Simulation summary

* Cu4 Ni1 Pt2 Rh1 (I4/mmm): WC calculated electronic band gap 0.00 eV
* Ca1 Cd2 P2 (P-3m1), -1% (0001) biaxial strain: TPSS calculated electronic band gap 1.00 eV [lab value: unstrained Ca1 Cd2 P2 (P-3m1): band gap = 1.58 eV (powder, photoluminescence)]
* ordered GeSe0.5Te0.5 (P4/mmm): HSE06 hybrid DFT (remark: doubtful: the k-points may have missed a band edge, or a crossing of bands) calculated electronic band gap 0.15 eV
* Cu2 P2 U1 (P-3m1): r2SCAN meta-GGA calculated electronic band gap 0.00 eV
* ordered BaGeAs0.5P1.5 (C2), +0.8% uniaxial deformation along [001]: GLLB-SC calculated electronic band gap 1.10 eV
* La3 O1 (P6322), fixed Y3O cell: r2SCAN meta-GGA calculated electronic band gap 0.00 eV
* tetragonal silver gallium sulfide, (110) in-plane biaxial strain of +1.6%, no out-of-plane cell relaxation: HSE06 hybrid DFT calculated electronic band gap 2.18 eV [lab value: unstrained AgGaS2 (chalcopyrite, I-42d): band gap = 2.64 eV]
* ordered MgSe0.125Te0.875 (Pmm2), +4.5% [010] uniaxial strain, lateral dimensions fixed: HSE06 hybrid DFT calculated electronic band gap 2.77 eV
* Cu1 Ni1 Y1 (Pmma): TM calculated electronic band gap 0.00 eV
* As1 H1 Sr1 (R3m): vdW-DF-cx calculated electronic band gap 0.61 eV
* Au5 Mo1 (P2/m), -1.6% (001) biaxial strain: HSE06 hybrid DFT calculated electronic band gap 0.00 eV
* diniobium carbide (Nb2C) (P-3m1), +3.6% [1-100]/[11-20] shear strain: HSE06 hybrid DFT calculated electronic band gap 0.00 eV [lab value: unstrained NbC0.5 (alloy, orthorhombic): band gap = 0 eV (a metal, no gap)]
* Cd5 Sc4 Ti1 (P4/mmm), -1% (110) biaxial strain: HISS calculated electronic band gap 0.00 eV
* monoclinic benzene (C6H6) (P21/c), -3% biaxial strain in the (001) plane: r2SCAN+D3(BJ) calculated electronic band gap 4.51 eV
* WMoO6 (P3m1), P3m1 order with 33% unlike pairs: DD-RSH-CAM calculated electronic band gap 3.81 eV
* B1 In4 P2 Sb3 (C2): DFT (PBEsol) calculated electronic band gap 0.00 eV
* C20H17ClN2O4 (P1), at 3 GPa: DD-PBE0 calculated electronic band gap 5.00 eV
* Cu7 Nb1 (Fm-3m): HISS calculated electronic band gap 0.00 eV
* cubic NaTaO3 (Pm-3m): DD-r2SCANH calculated electronic band gap 4.26 eV [lab value: NaTaO3 (perovskite, Pnma): band gap = 4.0 eV (approximate)]
* Na2 P1 S2 Sc1 Se2 (P2/m): HSE06 hybrid DFT calculated electronic band gap 1.31 eV
* Br2 Cl4 K1 Mo1 Rb1 (C2), +2.4% uniaxial deformation along [001]: PBEsol+DMFT calculated electronic band gap 0.00 eV
* F2 H2 O1 V2 (C2/c): DFT-LDA calculated electronic band gap 0.40 eV
* RbFeSe2 (C2/c): HSE06 hybrid DFT calculated electronic band gap 1.97 eV
* C10H12P2O4 (P-1): PBEsol+D3(BJ) calculated electronic band gap 3.65 eV
* Co6 Ni1 Pt1 (C2/m): BEEF-vdW calculated electronic band gap 0.00 eV
* MgCdZn4Te6 (P3m1): evGW@r2SCAN calculated electronic band gap 2.34 eV
* TaTiPtAl3 (P63mc): HSE06 hybrid DFT calculated electronic band gap 0.00 eV
* Ti2CoRuSi2 (R3m): HISS calculated electronic band gap 0.00 eV
* Ge1 O8 Pb3 (P2), (001) in-plane biaxial strain of -4.5%, no out-of-plane cell relaxation: HSE06 hybrid DFT calculated electronic band gap 1.26 eV
* Pt3NiS8 (R-3m): HSEsol calculated electronic band gap 0.63 eV
* Sr2CrTaO6 (P4/mbm): r2SCANh (remark: not the ground state) calculated electronic band gap 1.63 eV
* H12 N3 O1 P1 Si6 (R3m): HSE06+D3 calculated electronic band gap 3.90 eV